Computed values

Q: What does r²SCAN+U give for GdCuW2O8 (space group P-1)?
A: The theoretical minimum direct energy gap is 1.65 eV.

Q: What does HSE06 hybrid DFT give for SmMoO4Cl (space group C2/m) (remark: 4f levels left out)?
A: The theoretical minimum direct energy gap is 4.29 eV.

Task: estimate the HSE06 hybrid DFT result for B6As (space group R-3m).
Answer: theoretical minimum direct energy gap 3.58 eV
In the lab, B6As (R-3m) shows a smallest direct gap of 3.46 eV (film, room-temperature spectroscopic ellipsometry).

Q: What does HSE06 hybrid DFT give for InAsO3 (space group Pnma)?
A: The theoretical minimum direct energy gap is 3.47 eV.

Q: What does HSE06+D3 give for Na2NiO2 (space group Cmc21)?
A: The theoretical minimum direct energy gap is 4.26 eV, the D_calc is 4.10 g/cc and the ΔE vs. competing phases is -48 meV/atom.

Task: estimate the HSE06 hybrid DFT result for Sc2(SO4)2(SeO4) (space group Pc).
Answer: theoretical minimum direct energy gap 6.21 eV

Q: What does HSE06 hybrid DFT give for CsErS2 (space group R-3m) (remark: 4f levels left out)?
A: The theoretical minimum direct energy gap is 3.69 eV and the theoretical band gap with SOC is 2.94 eV.

Task: estimate the HSE06 hybrid DFT result for CaGeO3 perovskite (space group Pnma).
Answer: theoretical minimum direct energy gap 3.98 eV, D_calc 5.17 g/cc and ΔE vs. competing phases 95 meV/atom
Measurements on it find a density of 5.17 g/cm³ (perovskite).

Task: estimate the HSE06 hybrid DFT result for Pb7TeBr12 (space group R-3).
Answer: theoretical minimum direct energy gap 2.99 eV and theoretical band gap with SOC 2.15 eV

Q: What does HSE06 hybrid DFT give for BeSnP2 (space group I-42d)?
A: The theoretical minimum direct energy gap is 1.74 eV and the theoretical band gap with SOC is 1.59 eV.

Task: estimate the HSE06 hybrid DFT result for K3LiP2O7 (space group C222_1).
Answer: theoretical minimum direct energy gap 7.03 eV

Task: estimate the HSE06 hybrid DFT result for Ag2CdGeSe4 (space group Pna21).
Answer: theoretical minimum direct energy gap 1.23 eV

Q: What does HSE06 hybrid DFT give for BaSr3Bi2O (space group I4mm)?
A: The theoretical minimum direct energy gap is 1.26 eV.

Q: What does HSE06 hybrid DFT give for perovskite GdGaO3?
A: The theoretical minimum direct energy gap is 5.67 eV and the theoretical band gap with SOC is 5.67 eV.

Task: estimate the HSE06 hybrid DFT result for Mg2InTaO6 (space group R3).
Answer: theoretical minimum direct energy gap 5.64 eV and theoretical band gap with SOC 5.49 eV

Q: What does r²SCAN+U give for Sm2CoMnO6 (space group P2_1/c) (remark: 4f levels left out)?
A: The theoretical minimum direct energy gap is 2.09 eV.

Q: What does HSE06 hybrid DFT give for Sr2Zn3O5 (space group Amm2)?
A: The theoretical minimum direct energy gap is 3.50 eV, the theoretical band gap with SOC is 3.49 eV, the D_calc is 5.12 g/cc and the ΔE vs. competing phases is 91 meV/atom.

Task: estimate the HSE06 hybrid DFT result for SnO(SeO4) (space group C2/c).
Answer: theoretical minimum direct energy gap 3.78 eV

Q: What does r²SCANh give for BaGa2SiS6 (space group P1)?
A: The theoretical minimum direct energy gap is 3.98 eV, the theoretical band gap with SOC is 3.85 eV, the D_calc is 3.56 g/cc and the ΔE vs. competing phases is -12 meV/atom.
Experimentally, BaGa2SiS6 (alloy, R3) has a band gap of 3.75 eV. Experimentally, BaGa2SiS6 (trigonal, R3) has a density of 3.622 g/cm³ (calculated from lattice parameters, X-ray).

Task: estimate the HSE06 hybrid DFT result for Ta2Se9 (space group P-1).
Answer: theoretical minimum direct energy gap 1.27 eV

Q: What does HSE06 hybrid DFT give for B2AsP (space group I-42d)?
A: The theoretical minimum direct energy gap is 2.05 eV.

Task: estimate the HSE06 hybrid DFT result for ZrOTe (space group P4/nmm).
Answer: theoretical minimum direct energy gap 1.60 eV, D_calc 6.19 g/cc and ΔE vs. competing phases 34 meV/atom

Q: What does HSE06 hybrid DFT give for Zr3N4 (space group Pnma)?
A: The theoretical minimum direct energy gap is 2.02 eV, the theoretical band gap with SOC is 2.01 eV, the D_calc is 6.38 g/cc and the ΔE vs. competing phases is -17 meV/atom.
As measured, Zr3N4 (Pnma) has a band gap of 1.8 eV (optical absorption). As measured, Zr3N4 (cubic (c-Zr3N4), I-43d) has a band gap of 1.6 eV. As measured, Zr3N4 (phase not stated) has a density of 5.9 g/cm³.

Task: estimate the HSE06 hybrid DFT result for kesterite Ag2ZnGeS4 (space group I-4).
Answer: theoretical minimum direct energy gap 2.19 eV
As measured, Ag2ZnGeS4 (tetragonal, I-42m) has a band gap of 2.5 eV.